{"formula": "Ga5SbSe4Te5", "sg": "Cm", "xc": "LDA", "atomic volume [Å^3/atom]": 26.1}
{"formula": "TaSbO5", "sg": "P2/m, monoclinic", "xc": "MACE-MPA-0 (machine-learned potential)", "atomic volume [Å^3/atom]": 12.7}
{"formula": "ordered Sn0.5Si0.5O2", "sg": "C2, monoclinic", "xc": "PBE", "atomic volume [Å^3/atom]": 18.7}
{"formula": "cesium silver tantalum sulfide (Cs2AgTaS4)", "sg": "Fddd, orthorhombic", "case": "+1.5% uniaxial strain along [100]", "xc": "PBEsol", "atomic volume [Å^3/atom]": 31.8, "measured": "unstrained Cs2AgTaS4 (Fddd): volume = 32.40 Å³/atom (diffraction)"}
{"formula": "Ba-Ir-Ag-In compound BaIrAgIn2", "sg": "I4mm, tetragonal", "case": "+1% uniaxial strain along [110]", "xc": "r2SCAN", "atomic volume [Å^3/atom]": 25.5}
{"formula": "tin oxide (SnO2)", "sg": "P63mc, hexagonal", "xc": "PBE+D3(BJ)", "atomic volume [Å^3/atom]": 13.3, "measured": "SnO2 (P42/mnm): volume = 11.92 Å³/atom (diffraction)"}
{"formula": "SnSc2Te4", "sg": "R-3m", "xc": "r2SCAN+rVV10", "atomic volume [Å^3/atom]": 30.7}
{"formula": "Sr2PbSnO6", "sg": "I4/m", "case": "at 6 GPa", "xc": "r2SCAN", "atomic volume [Å^3/atom]": 13.5}
{"formula": "tungsten molybdenum sulfide (WMo2S6)", "sg": "Cm, monoclinic", "case": "+3% biaxial strain in the (001) plane", "xc": "GFN1-xTB (tight binding)", "atomic volume [Å^3/atom]": 18.2}
{"formula": "NbSi5C6", "sg": "P3m1, trigonal", "xc": "PBEsol", "atomic volume [Å^3/atom]": 10.9}
{"formula": "Fe3Co2Ni", "sg": "P4/mmm", "case": "+2% uniaxial strain along [001]", "xc": "LDA", "atomic volume [Å^3/atom]": 10.6}
{"formula": "zinc tin oxide (ZnSnO2)", "sg": "P4mm, tetragonal", "xc": "rev-vdW-DF2", "atomic volume [Å^3/atom]": 17.2}
{"formula": "NiAs-type CrSb", "case": "at 5 GPa", "xc": "LDA", "atomic volume [Å^3/atom]": 17.7, "measured": "CrSb (P63/mmc) at ambient pressure: volume = 19.88 Å³/atom (diffraction)"}
{"formula": "barium titanium tin oxide (Ba2TiSnO6)", "sg": "P4mm, tetragonal", "xc": "rigid-ion Morse (force field)", "remark": "doubtful", "atomic volume [Å^3/atom]": 13.4}
{"formula": "MoGa4", "sg": "Immm", "xc": "PET-OMat-S (machine-learned potential)", "atomic volume [Å^3/atom]": 17.6}
{"formula": "Co-Fe compound CoFe", "sg": "Cmmm, orthorhombic", "xc": "PBEsol", "atomic volume [Å^3/atom]": 11.0, "measured": "CoFe (Pm-3m): volume = 11.66 Å³/atom (diffraction)"}
{"formula": "ordered ZrBr1.5Cl2.5", "sg": "P1, triclinic", "case": "-1% biaxial strain in the (001) plane", "xc": "PBE+D3(BJ)", "atomic volume [Å^3/atom]": 29.2}
{"formula": "La2Ag2ZnSn", "sg": "Pc", "xc": "PBEsol", "atomic volume [Å^3/atom]": 24.0}
{"formula": "Mn4O3S3", "sg": "R32, rhombohedral", "case": "+3% biaxial strain in the (0001) plane", "xc": "MACE-MPA-0 (machine-learned potential)", "atomic volume [Å^3/atom]": 15.6}
{"formula": "C15 MgCu2", "case": "-2.25% biaxial strain in the (111) plane", "xc": "EAM (force field)", "atomic volume [Å^3/atom]": 14.9, "measured": "unstrained MgCu2 (Fd-3m): volume = 14.42 Å³/atom (diffraction)"}
{"formula": "sodium niobium oxide (NaNbO3)", "sg": "R3m, rhombohedral", "xc": "MACE-MPA-0 (machine-learned potential)", "atomic volume [Å^3/atom]": 13.1, "measured": "NaNbO3 (Pbcm): volume = 11.89 Å³/atom (diffraction)"}
{"formula": "Cs2AgSbCl6 double perovskite", "sg": "Fm-3m", "xc": "PBE", "atomic volume [Å^3/atom]": 31.8, "measured": "volume = 30.32 Å³/atom (213 K, diffraction)"}
{"formula": "WZrS3Se", "sg": "P3m1, trigonal", "case": "-2.4% biaxial strain in the (0001) plane", "xc": "PBE+D3(BJ)", "atomic volume [Å^3/atom]": 19.2}
{"formula": "ordered InAs0.75Sb0.25", "sg": "P3m1, trigonal", "xc": "GFN1-xTB (tight binding)", "atomic volume [Å^3/atom]": 29.6}